DFT results

Calculations on Mn₂PtGe (P4/mmm) (-2.4% uniaxial strain along [100]) with WC yield a magnetic moment per atom of 1.55 μB per atom.
With r2SCAN+rVV10, we obtain for MnGaGe (P4/nmm) a magnetic moment per atom of 0.97 μB per atom. Measurements on it find a saturation moment per atom of 0.5533 μB (4.2 K, saturation magnetization).
With revTPSS, we obtain for SrVF₆ (R3̄m) (+2% biaxial strain in the (11-20) plane) a magnetic moment per atom of 0.12 μB per atom.
With DFT-PBEsol, we obtain for KCoO₂ (P4/nmm) (+1% biaxial strain in the (001) plane) (remark: not the ground state) a magnetic moment per atom of 1.00 μB per atom.
Calculations on SrTiF₅ (C2/c) (at 6 GPa) with optPBE-vdW yield a magnetic moment per atom of 0.14 μB per atom.
Calculations on CoCuZnAl (Cmm2) with r2SCAN+rVV10 yield a magnetic moment per atom of 0.18 μB per atom.
Calculations on bcc rhodium with DFT-r2SCAN yield a magnetic moment per atom of 0.76 μB per atom.
Calculations on MnCo5Pt2 (I4/mmm) with r2SCAN+rVV10 yield a magnetic moment per atom of 1.77 μB per atom.
With DFT-r2SCAN, we obtain for hcp cobalt a magnetic moment per atom of 1.72 μB per atom. In experiments on it, the saturation moment per atom is 1.7 μB (0 K).
Calculations on NiCoS₂ (P4̄m2) (+1.5% uniaxial strain along [100]) with mBEEF yield a magnetic moment per atom of 0.08 μB per atom.
Calculations on MoRu (Pm3̄m) with DFT-HSE06 yield a magnetic moment per atom of 0.73 μB per atom.
Calculations on CrGaNbVO8 (Cm) with PBEsol+U yield a magnetic moment per atom of 0.25 μB per atom.
Calculations on GdIr₂Ga₂ (I4/mmm) with MS-B86bl yield a magnetic moment per atom of 1.44 μB per atom.
With rVV10, we obtain for CoPtNi4 (P2/m) a magnetic moment per atom of 0.78 μB per atom.
Calculations on TaMn3S8 (R-3m) with DFT-HSE06 yield a magnetic moment per atom of 0.83 μB per atom.
Calculations on SrTiGe (P4/nmm) with AM05 (remark: doubtful) yield a magnetic moment per atom of 0.00 μB per atom.